Computed values

- Mg₂Co₂In (Immm): r2SCAN (remark: metallic, and in good metals electrons carry most of the heat) ratio of bulk to shear moduli (K/G) 3.66, P-wave velocity VP 4.37 km s⁻¹, sound velocity vT (shear mode) 1.96 km s⁻¹, average sound speed v_avg 2.21 km s⁻¹, characteristic Debye temperature Θ 256 K, amorphous limit of the lattice thermal conductivity 0.70 W m⁻¹ K⁻¹
- La₂Ga₂Si (C2/m): r2SCAN N(EF) 0.60 per eV per atom
- BaPt₃Ga₅ (Cmcm): r2SCAN V/N 19.5 Å³/atom
- NpCo₂ (R3m): r2SCAN V/N 14.9 Å³/atom [experiment: NpCo2 (Fd-3m): volume = 14.56 Å³/atom (diffraction)]
- RuRh₂IrGa₄ (R3̄m): r2SCAN average interband ε₂ between 800 and 2500 nm 17
- CrPaAsO6 (P-31c): r²SCAN+U ρ × λ (worst axis) 99.4 ×10⁻¹⁶ Ω m², spin polarization of the current 2 %
- AgIn (P6̄m2): r2SCAN electric field gradient (EFG) Vzz at silver nuclei -0.97 ×10²¹ V/m², silver electric field gradient (EFG) asymmetry parameter 0.00, electric field gradient (EFG) Vzz at indium nuclei -8.24 ×10²¹ V/m², indium electric field gradient (EFG) asymmetry parameter 0.00, unsigned quadrupole coupling constant (QCC) of In 154 MHz, frequency of the uppermost In NQR line 25.6 MHz
- PdPtZn3Sn2 (P63/mmc): r2SCAN V/N 18.1 Å³/atom
- WFe4Al3 (P4/mmm): r2SCAN maximum spin moment within an atomic sphere 2.22 Bohr magnetons
- TaNi₃Pt₄ (I4/mmm): r2SCAN ΔHf -0.40 eV per atom
- Mg(AsF₆)₂ (magnesium hexafluoroarsenate) (P1̄): r²SCAN+rVV10 in-plane electron effective mass 0.91 m_e, me* (DOS) 0.92 m_e, effective conduction band density of states (300 K) 2.2e+19 cm⁻³, energy offset of the second conduction band from the first 0.78 eV, hole effective mass 27 m_e, in-plane hole effective mass m*h,∥ 23 m_e
- BaLaRu₂Ge₂ (P4mm): r2SCAN reflectance (λ = 450 nm) 38 %, reflectance (λ = 550 nm) 42 %, reflectance (λ = 633 nm) 44 %, reflectance (λ = 650 nm) 44 %